First-principles data

Compound; Symmetry; System; experimental value; Method; Mean atomic volume [A^3/atom]
CsGa2KS4; I422; -; -; GGA-PBEsol; 25.0
Hf2TiTe6; C2/m; -; -; r2SCAN+rVV10; 29.7
F4Tl2V; I4/mmm; -; -; HSE; 17.8
Br3ClGeNa2; Immm; -; -; MACE-MPA-0 (machine-learned potential); 31.6
ordered In0.5Ga0.5Se; Cc; -; -; SevenNet-l3i5 (machine-learned potential); 28.4
Ag4Cu; Fmmm; -; -; MACE-MPA-0 (machine-learned potential); 16.8
hcp iridium; -; +2.4% biaxial strain in the (11-20) plane; unstrained Ir (Fm-3m): volume = 14.15 Å³/atom (diffraction); optB88-vdW; 15.2
2H-CuO2Sc; -; -2% uniaxial strain along [1-100]; unstrained CuO2Sc (P63/mmc): volume = 12.74 Å³/atom (290 K, diffraction); rigid-ion Morse (force field); 12.6
As4HgMgSn2; I-4; -; -; r²SCAN; 28.0
Cu4FeS4; I-42m; at 1.5 GPa; -; PET-OMat-S (machine-learned potential); 16.4
cubic perovskite CaSnO3; Pm-3m; -; volume = 10.97 Å³/atom (diffraction); rigid-ion Morse (force field); 12.9
YAgSn2S4; P2/m; +2% uniaxial strain along [001]; -; PET-OMat-S (machine-learned potential); 23.5
AlB2Ga2N5; R3m; -; -; r²SCAN; 9.0
Cd3Hg2Se3Te2; Cm; -; -; MACE-MPA-0+D3(BJ) (machine-learned potential); 31.5
Sn2Si3C4Ge; P3m1; +0.5% uniaxial strain along [11-20]; -; r²SCAN; 14.5
CHf2N; Pnnm; -; -; GAM; 12.1